At the PBEsol level, intermetallic W2Pd2AgAu (space group Imma, #74) (under 8 GPa pressure) shows a volume per atom of 15.0 Å³ per atom.

According to WC, GeO5Sc2 (space group C2/c, #15) (under uniaxial strain of -2% in the [010] direction) has an electron effective mass m* of 1.07 m_e.

Measurements on unstrained CuAlS2 (I-42d) find a band gap of 3.49 eV (300 K, optical). At the HSE06 level, CuAlS2 (space group P42/m) (on the lattice of CuAlSe2) shows a theoretical band-gap energy of 4.38 eV.

At the rev-vdW-DF2 level, MoS2Te2Ti (space group P-6m2, #187) (+1.5% equibiaxial strain in (0001)) shows an out-of-plane strain normal to (0001) of -1.011 %.

At the r2SCAN level, intermetallic MoPtAl (space group Cmmm, #65) shows an E_f of -0.43 eV atom⁻¹.

At the PBEsol level, NbVPt6 (space group P4/mmm) shows a magnetic moment of 0.27 μB per atom.

At the PBEsol level, intermetallic Ca2CeIr (space group Cmcm, #63) shows a theoretical band-gap energy of 0.00 eV.

According to LDA, intermetallic W4NbMo5 (space group P4/mmm, #123) (remark: doubtful) has a DOS near E_F (about ±0.2 eV) of 0.627 states/eV per atom.